Task: estimate the DFT-LDA result for ZnCaGe [P6_3/mmc].
Answer: cell volume per atom 20.1 Å3/atom

Q: What does r²SCAN give for Pd6ScTe [P4/mmm]?
A: The cell volume per atom is 16.2 Å3/atom.

Task: estimate the r²SCAN+D3(BJ) result for Sb2O3 [C2/m].
Answer: cell volume per atom 15.2 Å3/atom
As measured, Sb2O3 (Fd-3m) has a volume of 17.34 Å³/atom (diffraction).

Q: What does HSE06+D3(BJ) give for C12H8N2Te4 [P-1] (at 2 GPa)?
A: The cell volume per atom is 11.5 Å3/atom.

Task: estimate the GGA-PBEsol result for AlNi2Mg2 [Immm].
Answer: cell volume per atom 15.1 Å3/atom

Task: estimate the CHGNet 0.3.0 (machine-learned potential) result for Ni7ScO12 [Im-3].
Answer: cell volume per atom 9.4 Å3/atom

Q: What does r²SCAN+D4 give for C12H4I4O2S4 [P-1] (P = 1.5 GPa)?
A: The cell volume per atom is 15.5 Å3/atom.
When C12H4I4O2S4 (P-1) at ambient pressure is measured, the volume is 17.76 Å³/atom (300 K, diffraction).

Q: What does GGA-PBEsol give for CdNi5 [P-62m]?
A: The cell volume per atom is 11.8 Å3/atom.

Q: What does PET-OMat-S+D3(BJ) (machine-learned potential) give for SbAs3Se6 [P2_1/m]?
A: The cell volume per atom is 24.6 Å3/atom.

Q: What does PET-OMat-S (machine-learned potential) give for PuGe [Pnma] (+0.5% biaxial strain parallel to (100)) (remark: doubtful: it relaxed to a cell whose proportions differ from the given one's by over 8%)?
A: The cell volume per atom is 23.4 Å3/atom.

Q: What does PET-OMat-S (machine-learned potential) give for Ag3C [P6_322]?
A: The cell volume per atom is 15.7 Å3/atom.

Q: What does GGA-PBEsol give for Cu4Nb [R-3m]?
A: The cell volume per atom is 12.8 Å3/atom.

Task: estimate the r²SCAN+rVV10 result for PtCo4Ti [F-43m] (remark: doubtful).
Answer: cell volume per atom 12.2 Å3/atom

Task: estimate the GGA-PBEsol result for RhCo2Ir2Al5 [P4/mmm].
Answer: cell volume per atom 12.5 Å3/atom

Task: estimate the r²SCAN result for Pt5Pd [C2/m].
Answer: cell volume per atom 15.2 Å3/atom

Q: What does MACE-MPA-0 (machine-learned potential) give for orthorhombic perovskite TiCdO3 [Pnma]?
A: The cell volume per atom is 11.4 Å3/atom.
When TiCdO3 (Pna21) is measured, the volume is 11.03 Å³/atom (diffraction).

Task: estimate the optPBE-vdW result for PdSe2 [P2_1/c].
Answer: cell volume per atom 23.4 Å3/atom
Measurements on PdSe2 (Pbca) find a volume of 21.20 Å³/atom (diffraction).

Q: What does r²SCAN give for Ti6C3S2 [C2/m] (+2% biaxial strain parallel to (100))?
A: The cell volume per atom is 13.5 Å3/atom.

Task: estimate the EAM (force field) result for Fe3Al [Fm-3m].
Answer: cell volume per atom 12.5 Å3/atom

Task: estimate the r²SCAN+D3(BJ) result for Sn2HfSSe5 [P3m1] (uniaxially strained by +1.5% along [1-100]).
Answer: cell volume per atom 25.6 Å3/atom

Q: What does r²SCAN give for B19 RhMo (uniaxially strained by -2.4% along [100])?
A: The cell volume per atom is 14.4 Å3/atom.

Task: estimate the OFR2 result for RuZrTi2N4 [P-6m2] (P = 9 GPa).
Answer: cell volume per atom 10.1 Å3/atom

Task: estimate the BEEF-vdW result for AuNi3Hf4 [Pm].
Answer: cell volume per atom 17.4 Å3/atom

Task: estimate the vdW-DF-C09 result for BiAgCs2Cl6 double perovskite [Fm-3m] (-2.25% biaxial strain parallel to (001)).
Answer: cell volume per atom 29.9 Å3/atom
In experiments on unstrained BiAgCs2Cl6 (Fm-3m), the volume is 31.43 Å³/atom (293 K, diffraction).

Task: estimate the MACE-MPA-0 (machine-learned potential) result for PdCaP [P6_3/mmc].
Answer: cell volume per atom 20.0 Å3/atom

Task: estimate the r²SCAN result for Hg2Zn6S7Se [P3m1].
Answer: cell volume per atom 21.5 Å3/atom

Q: What does GGA-PBEsol give for Mn2ZnC [R-3m]?
A: The cell volume per atom is 10.7 Å3/atom.

Task: estimate the PBEsol+U result for GaAuCl4 [I-4].
Answer: cell volume per atom 27.2 Å3/atom

Task: estimate the HSE06+D3 result for Al2SeSCl2 [Pm].
Answer: cell volume per atom 25.3 Å3/atom

Q: What does HSE give for PbGeSeO6 [P312] (uniaxially strained by -0.75% along [0001])?
A: The cell volume per atom is 12.7 Å3/atom.

Task: estimate the HSE result for LiPt8 [I4/mmm].
Answer: cell volume per atom 14.7 Å3/atom

Q: What does HSE give for YPb3 [Pm-3m]?
A: The cell volume per atom is 28.5 Å3/atom.
When it is measured, the volume is 28.05 Å³/atom (diffraction).